First-principles data

| compound | symmetry | case | method | remark | result | experiment |
|---|---|---|---|---|---|---|
| Ba2N | #166 | - | GGA-PBEsol | - | bulk resistivity × MFP, basal plane 22.41 10⁻¹⁶ Ω m²; ρλ along the c-axis 85.31 10⁻¹⁶ Ω m² | - |
| hexagonal H2CdO2 | - | +2% isotropic strain within the (0001) plane | PBEsol+D3 | - | strain energy Es 3.564 meV per atom; mean in-plane stress σ∥ (positive = tensile) 3.069 GPa | - |
| pyrite FeS2 | Pa-3 | - | GGA-PBEsol | - | Voigt-Reuss-Hill Poisson ratio ν_VRH 0.175; longitudinal sound speed in the polycrystalline material 8.550 km s⁻¹; speed of sound (shear waves, polycrystal) 5.368 km s⁻¹; Debye temperature (elastic) 756.1 K | Poisson's ratio = 0.15 (pyrite), longitudinal speed of sound = 7.865 km/s (295 K, Voigt-Reuss-Hill average of measured elastic constants), transverse speed of sound = 5.18 km/s (pyrite), Debye temperature = 630 K (representative value) |
| K4Br3Cl | #221 | - | GGA-PBE | - | effective mass of electrons 0.41 m_e | - |
| AuCu2In | #164 | - | PET-OMAD-S (machine-learned potential) | - | elastic stiffness coefficient c44 41.81 GPa; Voigt-Reuss-Hill Poisson ratio ν_VRH 0.401; longitudinal sound speed in the polycrystalline material 3.542 km s⁻¹; speed of sound (shear waves, polycrystal) 1.442 km s⁻¹; Debye temperature (elastic) 194.1 K | - |
| Sc3AlN4 | #139 | - | PBEsol on HSE06 bands + SOC | - | 300 K electron mobility averaged over x, y and z 309.9 cm² V⁻¹ s⁻¹; electron mobility perpendicular to the c axis at 300 K 388.4 cm² V⁻¹ s⁻¹; electron mobility μe in the c direction at 300 K 152.8 cm² V⁻¹ s⁻¹; average electron mobility in the strained plane at 300 K 388.4 cm² V⁻¹ s⁻¹; μe at 300 K (⊥ strained plane) 152.8 cm² V⁻¹ s⁻¹; orientation-averaged mobility of holes at 300 K 188.6 cm² V⁻¹ s⁻¹ | - |
| CsCl-type TiRe | - | - | LDA | - | computed bandgap 0.00 eV | - |
| InAlP2 | P-4m2 | -3.6% uniaxial strain along [100] | GGA-PBEsol | - | lowest zone-center optical phonon frequency (negative if imaginary) 92.83 cm⁻¹; orientation-averaged phonon thermal conductivity at 300 K 33.16 W/m·K; in-plane (⊥ c) lattice thermal conductivity at 300 K 35.53 W/m·K; lattice contribution to the c-axis thermal conductivity at 300 K 28.41 W/m·K; Tr(κL)/3 at 300 K with zero isotopic mass variance 33.24 W/m·K | - |
| InBN2 | #115 | - | r²SCAN | - | computed smallest valence-to-conduction band gap at the same k-point 1.137 eV | - |
| TaRuNiAl | P4mm | - | GGA-PBEsol | - | elastic stiffness coefficient c13 201.0 GPa; elastic stiffness coefficient c33 251.9 GPa; elastic stiffness coefficient c44 91.23 GPa; orientationally averaged unscreened plasma frequency 4.681 eV; in-plane Drude plasma frequency 4.746 eV; intraband plasma frequency ωp (E ∥ c) 4.547 eV | - |
| NiAg | I41/amd | - | PET-OMat-S (machine-learned potential) | - | elastic stiffness coefficient c11 138.6 GPa; elastic stiffness coefficient c12 146.8 GPa; elastic stiffness coefficient c13 115.2 GPa; elastic stiffness coefficient c33 173.7 GPa; elastic stiffness coefficient c44 53.50 GPa | - |
| TaMo2 | #139 | - | LDA | - | computed bandgap 0.00 eV | - |
| cubic AlAs | - | - | GGA-PBEsol | - | max. Γ phonon freq. (computed cell) 354.2 cm⁻¹ | - |
| marcasite-type OsSb2 | - | - | GGA-PBEsol | - | harmonic average of the effective mass of holes over crystal directions 0.410 m_e | - |
| BaGeF6 | R-3m | - | PET-OMAD-S (machine-learned potential) | - | compression modulus 54 GPa | - |
| ZnTe | #216 | at 0.5 gigapascals | GGA-PBEsol | - | compression modulus 54 GPa | ZnTe (F-43m) at ambient pressure: bulk modulus = 51 GPa |
| CrB-type CaSi | Cmcm | at 6 GPa | LDA | doubtful | mean Fermi velocity ⟨vF⟩ 3.391 10⁵ m/s | - |
| NbMo2 | I4/mmm | - | r²SCAN | - | lowest zone-center optical phonon frequency (negative if imaginary) 192.2 cm⁻¹ | - |
| B3 ZnO | - | uniaxial strain ε = -3% along [111] | MACE-MPA-0+D3(BJ) (machine-learned potential) | - | strain energy Es 5.835 meV per atom; uniaxial stress (tension positive) -4.959 GPa | - |
| YGaN2 | #115 | at 7.5 gigapascals | optB88-vdW | - | computed bandgap 0.48 eV | - |
| rock-salt CaS | Fm-3m | -1% uniaxial strain along [001] | r2SCAN+rVV10 | doubtful | effective mass of electrons 0.41 m_e | - |
| SrAg2Sn2 | #139 | - | GGA-PBEsol | - | average volume per atom 24.8 Å3/atom | volume = 25.58 Å³/atom (diffraction) |
| Rb3KCl4 | Pm-3m | - | GGA-PBE | - | compression modulus 16 GPa | K0.25Rb0.75Cl (alloy, rock salt, Fm-3m): bulk modulus = 16.49 GPa (single crystal, 300 K, adiabatic, resonance) |
| CoCuAl2 | #225 | - | LDA | - | lowest zone-center optical phonon frequency (negative if imaginary) 162.6 cm⁻¹ | - |